{"formula": "rhombohedral Mo2O3", "sg": "R-3c", "case": "-1% [11-20] uniaxial strain", "xc": "PBEsol+DMFT", "maximum PM-phase persistent d-shell moment [μB]": 0.000, "largest unscreened (instantaneous) d-shell local moment [μB]": 1.626, "quasiparticle mass renormalization": 1.137}
{"formula": "Ti6Cd2P", "sg": "P-62m", "case": "on the lattice of Ti6Ga2P", "xc": "r2SCAN", "D(E) averaged from about 0.2 eV below to about 0.2 eV above EF [states/eV per atom]": 1.330}
{"formula": "rock-salt MgTe", "case": "+0.5% [001] uniaxial strain", "xc": "M11", "strong optical absorption onset E_onset at 10 μm⁻¹ [eV]": 8.107, "optical reflectance for 589 nm light [%]": 12.88, "index of refraction at 589 nm": 2.119, "extinction coefficient k at 589 nm": 0.000, "index of refraction at 193 nm": 2.546, "extinction coefficient k at 193 nm": 0.000}
{"formula": "triclinic C18H14O2Se2", "sg": "P-1", "case": "-1.5% biaxial strain parallel to (010)", "xc": "r²SCAN+D3(BJ)", "remark": "doubtful", "electron effective mass m* [m0]": 1.04}
{"formula": "monoclinic Sr3MoS6", "sg": "C2/m", "xc": "HSE06", "mass density [g/cm³]": 3.590, "⟨dNN⟩ [Å]": 2.547, "unit cell dimension a [Å]": 11.87, "length of lattice vector b [Å]": 7.041, "length of lattice vector c [Å]": 7.211, "angle between the a and c axes of the conventional cell [degrees]": 122.2}
{"formula": "L12 FePd3", "case": "under 7.5 GPa", "xc": "r²SCAN-L", "net magnetization [μB/atom]": 1.07, "lab value": "FePd3 (Cu3Au type, Pm-3m) at ambient pressure: saturation moment per atom 1 μB (approximate value)"}
{"formula": "cubic SnS2", "sg": "Fd-3m", "case": "sheared by +3.6% between the [001] and [110] axes", "xc": "DD-r²SCANH", "computed direct gap Eg,dir [eV]": 2.367, "lab value": "unstrained SnS2 (CdI2 type (C6), P-3m1): smallest direct gap 2.88 eV (direct transition, optical absorption)"}
{"formula": "rhombohedral LiScO2", "sg": "R-3m", "xc": "PBEsol+U", "mh* (harmonic average over directions) [m0]": 1.129}
{"formula": "trigonal Mg3Cd2ZnO6", "sg": "P3m1", "xc": "MACE-MPA-0+D3(BJ) (machine-learned potential)", "remark": "without LO-TO splitting", "highest Γ-point phonon frequency [cm⁻¹]": 583}
{"formula": "orthorhombic MgRh4Al3", "sg": "Cmmm", "case": "+1% biaxial strain parallel to (001)", "xc": "PET-OMAD-S (machine-learned potential)", "strain energy per atom [meV atom⁻¹]": 2.614, "mean in-plane stress σ∥ (positive = tensile) [GPa]": 3.094}
{"formula": "CsCl-type FeRh", "xc": "PBEsol", "D(E) averaged from about 0.4 eV below to about 0.4 eV above EF [states/eV per atom]": 1.076, "spin polarization near EF [%]": -64.43, "largest single-site spin moment (m_max) [μB]": 3.198, "lab value": "ordered moment 3 μB (CsCl structure, for Fe, neutron scattering)"}
{"formula": "P2-type NaCoO2", "xc": "LDA+U", "GH [GPa]": 97.42, "Young's modulus (Voigt–Reuss–Hill average) [GPa]": 245.4, "C11 [GPa]": 363.9, "C12 [GPa]": 108.3, "C13 [GPa]": 83.79}